First-principles data

TaNbC2 (R-3m) by LAK (remark: doubtful: it includes the strain energy of another functional's geometry) → energy of formation -0.64 eV per atom
GaIn2N3 (P-3m1) by DFT-PBEsol → elastic constant C33 387.5 GPa, elastic constant C44 102.6 GPa, Poisson's ratio (Hill average) 0.288, longitudinal speed of sound in a polycrystal 6.223 km/s, transverse speed of sound in a polycrystal 3.398 km/s, elastic Debye temperature 499.6 K
CsCl-type LuHg (Pm-3m) by DFT-PBEsol → bulk modulus 82 GPa
Sr2CaNSb (P4/mmm) by PBE0 → calculated band gap 1.50 eV
Cd3STe2 (I-4m2) by DFT-PBE → volume 32.6 Å³ per atom
Al2TaTi (I4/mmm) by DFT-PBEsol → volume 16.0 Å³ per atom
GaBAs2 (R3m), -1.5% uniaxial strain along [0001] by hybrid DFT (HSE06) → calculated band gap 0.98 eV
GaAlSb2 (P-4m2), +2.25% biaxial strain in the (001) plane by DFT-PBEsol → volume 29.6 Å³ per atom
LiInSi (F-43m) by DFT-PBEsol → longitudinal speed of sound in a polycrystal 5.206 km/s, transverse speed of sound in a polycrystal 3.233 km/s, elastic Debye temperature 392.0 K
AlIn2N3 (I-4m2), +2.4% strain applied along the [001] axis by HSE06@PBE → calculated band gap 1.43 eV
AgCuAl (P3m1), on the lattice of PtCuAl by DFT-PBE → density of states within about 0.2 eV of the Fermi level 0.297 states/eV per atom, mean Fermi velocity 9.017 10⁵ m/s
N2Sr2Zn (I4/mmm), under 5 GPa pressure by HSE06@PBE → calculated band gap 1.82 eV
hexagonal Na3Sb (P63/mmc), +1% biaxial strain in the (0001) plane by PBE+D3(BJ) → hole mass (harmonic mean over directions) 0.193 m_e
AsLuO4 (I41/amd) by PET-OMAD-S (machine-learned potential) → volume 13.1 Å³ per atom [expt.: volume 12.53 Å³/atom (diffraction)]
CsCl-type MgPd (Pm-3m) by DFT-PBEsol → density of states within about 0.2 eV of the Fermi level 0.451 states/eV per atom, mean Fermi velocity 7.835 10⁵ m/s
Zn2SSe (P-4m2), -3% biaxial strain in the (001) plane by DFT-PBEsol → elastic constant C33 117.6 GPa, elastic constant C44 42.15 GPa, energy relative to the unstrained cell 11.61 meV/atom, mean in-plane stress, positive in tension -2.912 GPa, Poisson's ratio (Hill average) 0.332, longitudinal speed of sound in a polycrystal 4.938 km/s